Computed values

Crystal; Symmetry; Case; Functional; Remark; Result; lab value
bismuth telluride (Bi2Te3); P2_1/m; -; LDA; -; m_h* (harmonic average over directions) 0.464 mₑ; Bi2Te3 (R-3m): hole mass 0.21 m_e (300 K)
TiZr3N; Pm-3m; -; SCAN; -; average DOS within approximately ±0.2 eV of the Fermi level 0.992 states/eV per atom; -
FeAl; Pnma; -; v2-sregTM; -; "average DOS within approximately ±0.4 eV of the Fermi level 0.649 states/eV per atom; spin polarisation in the vicinity of the Fermi level -41.41 %; maximum spin magnetic moment on a single atom 2.090 μ_B"; FeAl (Pm-3m): ordered moment 0 μB (for Fe)
Sn2TiZrSe2; P4mm; at a pressure of 3 GPa; GGA-PBEsol; -; average DOS within approximately ±0.2 eV of the Fermi level 0.394 states/eV per atom; -
GaAl4Zn3; R-3m; +1.2% [1-100]/[11-20] shear strain; LDA; -; average DOS within approximately ±0.2 eV of the Fermi level 0.346 states/eV per atom; -
ZrHfPb2O6; P4/mmm; -; evGW0@r2SCAN; -; computed minimum direct band gap 2.441 eV; -
TaCu2; Immm; -; PET-OMat-S (machine-learned potential); doubtful: it relaxed to a cell whose proportions differ from the given one's by over 8%; lowest q = 0 optical phonon frequency ν_opt (minus sign if imaginary) 128.8 1/cm; -
PtRhScLi; F-43m; with the lattice vectors of MgScRhPt; LDA; -; "average DOS within approximately ±0.2 eV of the Fermi level 0.337 states/eV per atom; average Fermi velocity 7.614 10⁵ m/s"; -